DFT results

Cd4SSeTe2 [R3m] (-0.5% biaxial strain in the (0001) plane) was studied in HSE06 hybrid DFT, where its calculated minimum direct energy gap equals 0.891 eV, its energy difference ΔE with respect to the unstrained lattice equals 0.388 meV/atom and its average in-plane normal stress (+ tensile, − compressive) equals -0.402 GPa.
When unstrained In (I4/mmm) is measured, the volume is 26.14 Å³/atom (diffraction). body-centered tetragonal In (+3% biaxial strain in the (100) plane) was studied in DFT (PBEsol), where its mean atomic volume equals 26.5 Å3/atom.
Within DFT (PBEsol), Sr3Sc2O6 [I4/mmm] (-1.2% biaxial strain in the (001) plane) is found to have a wavenumber of the lowest-lying optical phonon at the Brillouin zone centre (negative if imaginary) of 70.76 cm^-1, a mean electronic dielectric constant ε∞ of 4.106, a static refractive index n(0) averaged over directions of 2.026 and an extraordinary minus ordinary refractive index of -0.017.
Within LMBJ, LiYSSe [R3m] is found to have a calculated minimum direct energy gap of 3.393 eV.
Rb2CaClI3 [Immm] was studied in DFT (PBEsol), where its mean atomic volume equals 42.2 Å3/atom.
Within r2SCAN meta-GGA, ordered Sc0.25Al0.75N [Pm] is found to have a mean atomic volume of 11.3 Å3/atom.
Nb3Pt4 [I4/mmm] was studied in r2SCAN-L, where its N(E) within ~0.2 eV of EF equals 0.629 states/eV per atom.
Ti3Sn [Pm-3m] was studied in rSCAN, where its mean atomic volume equals 17.8 Å3/atom.
Within DFT (PBEsol), Rb2PdCl4 [P4/mmm] (remark: doubtful) is found to have an orientationally averaged effective hole mass (harmonic average) of 4.830 m₀.
Within MACE-MPA-0 (machine-learned potential), NaZr2AsTe2 [R-3m] is found to have a Hill-averaged shear modulus GH of 24.79 GPa, a Young's modulus (Voigt–Reuss–Hill average) of 63.08 GPa, an elastic constant C11 of 84.54 GPa, an elastic constant C12 of 33.78 GPa, an elastic constant C13 of 29.03 GPa and an elastic constant C33 of 66.70 GPa.
Within DFT (PBEsol), BeZn2STe2 [P63mc] is found to have an orientationally averaged effective hole mass (harmonic average) of 0.275 m₀, a Hill-averaged shear modulus GH of 29.77 GPa, a Young's modulus (Voigt–Reuss–Hill average) of 76.62 GPa, an elastic constant C11 of 100.0 GPa and an elastic constant C12 of 39.09 GPa.
Within DFT (PBEsol), BiVO4 [C2/m] (on the lattice of InVO4) is found to have a wavenumber of the lowest-lying optical phonon at the Brillouin zone centre (negative if imaginary) of -93.90 cm^-1.